When UGeS (P4/nmm) is calculated with r2SCAN meta-GGA, the formation energy is -1.23 eV per atom.
When zircon-type LuPO4 is calculated with GGA-PBE, the formation energy is -2.96 eV per atom. Experimentally, it has a formation enthalpy of -3.378 eV/atom (powder, 298.15 K, oxide-melt solution calorimetry).
When B2 TiRu is calculated with r2SCAN meta-GGA, the formation energy is -0.83 eV per atom. When it is measured, the formation enthalpy is -154 kJ/mol (by calorimetry).
We ran r2SCAN meta-GGA on cubic BaF2 (Fm-3m) and found that its formation energy is -4.18 eV per atom. Experiment gives it a formation enthalpy of -4.1703 eV/atom (298 K).
When Ac2TiO2N2 (I4/mmm) is calculated with r2SCANh, the formation energy is -2.58 eV per atom.
When CrIr2Zn (P63/mmc) (no spin) is calculated with r2SCAN meta-GGA, the formation energy is -0.15 eV per atom.
When LiV4O4F (P21/m) is calculated with r2SCAN+rVV10, the formation energy is -2.42 eV per atom.
We ran r2SCAN+rVV10 on CdTc2Te3 (I-4m2) and found that its formation energy is 0.34 eV per atom.
When PCl3·H2O (P21) is calculated with r2SCAN+D4, the formation energy is -0.91 eV per atom.
When K4Pb3Bi3Se10 (C2/m) is calculated with r2SCAN+rVV10, the formation energy is -0.83 eV per atom.
We ran GGA-PBE on Ti3NiB2 (Amm2) and found that its formation energy is -0.66 eV per atom.
We ran optB86b-vdW on CsSbSe2 (C2/c) and found that its formation energy is -0.71 eV per atom.
We ran r2SCAN+U on VTcF6 (P312) and found that its formation energy is -2.60 eV per atom.
We ran r2SCAN+rVV10 on BaCaAs (I4/mmm) and found that its formation energy is -1.18 eV per atom.
When Be2B2O5 (C2/c) is calculated with r2SCAN meta-GGA, the formation energy is -2.71 eV per atom.
When MgAu2Sn3Bi3 (R3m) is calculated with r2SCAN meta-GGA, the formation energy is -0.08 eV per atom.